Computed values

PBE predicts that VWC [I-4m2] has a near-Fermi-level density of states (DOS, window half-width ≈ 0.2 eV) of 0.662 states/eV per atom. AM05 predicts that antiperovskite CdNNi₃ has a near-Fermi-level density of states (DOS, window half-width ≈ 0.2 eV) of 0.648 states/eV per atom. vdW-DF-cx predicts that HfTiNbN3 [I4mm] has a near-Fermi-level density of states (DOS, window half-width ≈ 0.2 eV) of 0.330 states/eV per atom. revPBE gives body-centered cubic molybdenum a near-Fermi-level density of states (DOS, window half-width ≈ 0.2 eV) of 0.629 states/eV per atom, a ⟨vF⟩ of 7.787 10⁵ m/s, a direction-averaged ωp of 8.427 eV and an orientation-averaged ρλ product of 6.183 10⁻¹⁶ Ω m². Measurements on Mo (Im-3m) find a plasma energy of 5.78 eV (from infrared Drude fit, optical). Measurements on Mo (Im-3m) find a product of resistivity and mean free path of 7.7 10⁻¹⁶ Ω m² (film, 295 K, by Fuchs' model, Fuchs-Sondheimer fit of resistivity against thickness). PBE predicts that rock salt yttrium monosulfide [Fm-3m, No. 225] (+2% uniaxial strain along [110], other dimensions held) has a near-Fermi-level density of states (DOS, window half-width ≈ 0.2 eV) of 0.472 states/eV per atom, a ⟨vF⟩ of 8.375 10⁵ m/s, a direction-averaged ωp of 6.616 eV, an orientation-averaged ρλ product of 10.22 10⁻¹⁶ Ω m², a strain energy of 3.472 meV per atom and a σ (uniaxial, tension positive) of 2.744 GPa. AM05 predicts that O3-NaO₂Ti [R-3m, No. 166] has a near-Fermi-level density of states (DOS, window half-width ≈ 0.2 eV) of 0.479 states/eV per atom and a ⟨vF⟩ of 3.239 10⁵ m/s. LDA predicts that TiP-type zirconium monoarsenide [P6₃/mmc, No. 194] (+1% biaxial strain in the (0001) plane) has a near-Fermi-level density of states (DOS, window half-width ≈ 0.2 eV) of 0.321 states/eV per atom. PBEsol gives AlB2-type titanium diboride (at 3 GPa) a near-Fermi-level density of states (DOS, window half-width ≈ 0.2 eV) of 0.128 states/eV per atom, a direction-averaged ωp of 3.604 eV, a ħω_p,ab of 3.710 eV, a c-axis unscreened plasma energy of 3.382 eV, an orientation-averaged ρλ product of 22.91 10⁻¹⁶ Ω m² and an ab-plane ρ × λ of 21.06 10⁻¹⁶ Ω m². r²SCAN predicts that LaRh2B2C [I4/mmm] (on the lattice of LaNi2B2C) has a near-Fermi-level density of states (DOS, window half-width ≈ 0.2 eV) of 0.308 states/eV per atom. r²SCAN predicts that AlB2-type ScB2 [P6/mmm] (-0.8% biaxial strain in the (10-10) plane) has a near-Fermi-level density of states (DOS, window half-width ≈ 0.2 eV) of 0.276 states/eV per atom, a ⟨vF⟩ of 6.349 10⁵ m/s, a direction-averaged ωp of 5.590 eV, an orientation-averaged ρλ product of 10.61 10⁻¹⁶ Ω m², a strain energy of 2.088 meV per atom and a ⟨σ∥⟩ (tension positive) of -4.213 GPa. r²SCAN predicts that MoRu [R-3m, No. 166] has a near-Fermi-level density of states (DOS, window half-width ≈ 0.2 eV) of 0.969 states/eV per atom, a ⟨vF⟩ of 5.882 10⁵ m/s, a direction-averaged ωp of 8.761 eV, a ħω_p,ab of 9.323 eV, a c-axis unscreened plasma energy of 7.513 eV and an orientation-averaged ρλ product of 4.704 10⁻¹⁶ Ω m². LDA predicts that C15 Zn₂Zr [Fd-3m, No. 227] has a near-Fermi-level density of states (DOS, window half-width ≈ 0.2 eV) of 1.204 states/eV per atom. r²SCAN predicts that B11 AgTi [P4/nmm, No. 129] (+3% biaxial strain in the (001) plane, other dimensions held) has a near-Fermi-level density of states (DOS, window half-width ≈ 0.2 eV) of 0.420 states/eV per atom, a direction-averaged ωp of 4.159 eV, a ħω_p,ab of 4.607 eV, a c-axis unscreened plasma energy of 3.073 eV, an orientation-averaged ρλ product of 19.96 10⁻¹⁶ Ω m² and an ab-plane ρ × λ of 17.20 10⁻¹⁶ Ω m². PBEsol predicts that fluorite-type Ga₂Pt [Fm-3m, No. 225] (-3% biaxial strain in the (110) plane, other dimensions held) has a near-Fermi-level density of states (DOS, window half-width ≈ 0.2 eV) of 0.352 states/eV per atom, a ⟨vF⟩ of 11.12 10⁵ m/s, a direction-averaged ωp of 8.580 eV, an orientation-averaged ρλ product of 7.825 10⁻¹⁶ Ω m² and a ⟨σ∥⟩ (tension positive) of -10.17 GPa. PBE predicts that MoP₃TaV [P3m1, No. 156] (on the lattice of TaNbMoP3) has a near-Fermi-level density of states (DOS, window half-width ≈ 0.2 eV) of 0.463 states/eV per atom. PBE gives rock-salt HfC [Fm-3m] (+3% uniaxial strain along [001], other dimensions held) a near-Fermi-level density of states (DOS, window half-width ≈ 0.2 eV) of 0.143 states/eV per atom, a direction-averaged ωp of 3.535 eV, a ħω_p,ab of 3.523 eV, a c-axis unscreened plasma energy of 3.560 eV, an orientation-averaged ρλ product of 27.60 10⁻¹⁶ Ω m² and an ab-plane ρ × λ of 28.02 10⁻¹⁶ Ω m².